Simulation summary

* Mg2AlNbO6 in R3, Ge substituting for Al, 1 in 4: PBE0@PBE theoretical widest gap in the density of states around EF 5.034 eV, theoretical occupied-unoccupied gap 1.457 eV, net magnetic moment of the simulation cell (spin only) 1 μ_B, max. atomic spin moment ms 0.197 μ_B
* γ-MoC in P-6m2, No. 187, (11-20) face, 8.7 Å film: PBEsol E_vac − EF 4.3 eV; vs lab value: MoC (phase not stated): work function 3.8 eV
* WTiS2Te2 in P-6m2, No. 187, neutral V_W, 24-atom cell, from the pure elements: vdW-DF2 (remark: doubtful: it includes the strain energy of another functional's geometry) ΔEf 4.3 eV
* Ta2NbGe6 in C222, (001) surface, 20.4 Å film: PBE DOS near EF (about ±0.2 eV) 0.565 states/eV per atom
* wurtzite CdS in P6_3mc, No. 186: PET-OMAD-S (machine-learned potential) modulus of rigidity (Hill average) 16.61 GPa, modulus of elasticity (Hill average) 45.62 GPa, elastic constant C11 83.31 GPa, elastic constant C12 52.23 GPa, elastic constant C13 44.03 GPa, elastic constant C33 94.25 GPa; vs lab value: shear modulus 15 GPa (hexagonal, polycrystal, 293 K), Young's modulus 45 GPa, C11 90.7 GPa, C12 58.1 GPa (hexagonal, single crystal, constant electric field), C13 46.2 GPa (hexagonal, single crystal, constant electric field), C33 93.6 GPa
* tetragonal BaTiO3 in P4mm, No. 99, neutral V_O (next to 1 Ti), 30-atom cell: r2SCAN (remark: doubtful) net magnetic moment of the simulation cell (spin only) 1.958 μ_B
* MoS2, P substituting for S in a sheet, 7.14% P: HSE06 (remark: doubtful) electron affinity (EA) 5.7 eV
* PbSnSTe in R3m, No. 160, As_Te, 1 in 7: PBE (remark: doubtful) substitution energy E_sub 1.1 eV
* cubic CeO2, neutral V_Ce, 24-atom cell, Ce-rich: SevenNet-0 (machine-learned potential) ΔEf 16.4 eV
* rock-salt LaTe in Fm-3m, (001) surface, 6.4 Å film: PBEsol theoretical energy gap 0.0 eV; vs lab value: bulk LaTe (NaCl type, Fm-3m): band gap 0 eV (a metal, no gap)
* Ba2ZrRuO6 in P4/mmm, No. 123, Ca_Ba, 1 in 8: HSEsol net magnetic moment of the simulation cell (spin only) 8.197 μ_B, max. atomic spin moment ms 1.171 μ_B
* TaWO4 in I4_1md, No. 109: PBEsol cell length a 6.937 Å, unit-cell edge length c 5.688 Å, ρ_calc 10.40 g/cc, average nearest-neighbor distance ⟨dNN⟩ 1.990 Å, shortest nearest-neighbor distance 1.940 Å
* PtCuAl4 in R-3m, No. 166, neutral Pt_Al (10-fold site), 24-atom cell, from the pure elements: AM05 (remark: doubtful: it includes the strain energy of another functional's geometry) ΔEf -0.1 eV
* Bi3SbTe6 in Cm, No. 8, isolated sheet, 1 layer: PBE+D3 (remark: doubtful) ionization potential (IP) 5.3 eV
* NiCu2Al in R-3m, No. 166: EAM (force field) bulk modulus K 77 GPa
* Pt4Ge3Si3 in P-6m2, neutral Ge vacancy (7-fold site), 30-atom cell: PBE mean radial shift ⟨Δr⟩ of the defect's first neighbours (negative if inward) -0.130 Å, largest atomic shift in the host crystal 0.173 Å